Simulation summary

Within r2SCAN meta-GGA, CuSnSb (space group P3m1) (remark: without LO-TO splitting) is found to have a maximum zone-center phonon frequency (no LO-TO splitting) of 195 cm^-1. hexagonal cadmium telluride (-0.5% [0001] uniaxial strain) was studied in r2SCAN meta-GGA (remark: without LO-TO splitting), where its maximum zone-center phonon frequency (no LO-TO splitting) equals 144 cm^-1. As measured, unstrained CdTe (F-43m) has a highest zone-centre phonon of 141 cm⁻¹ (Raman scattering). Ga₅Al₃P₅As₃ (space group P3m1) was studied in r2SCAN meta-GGA (remark: without LO-TO splitting), where its maximum zone-center phonon frequency (no LO-TO splitting) equals 456 cm^-1. YSc2In2N5 (space group Cm) (+4.5% biaxial strain in the (001) plane) was studied in DFT (PBEsol) (remark: without LO-TO splitting), where its maximum zone-center phonon frequency (no LO-TO splitting) equals 610 cm^-1.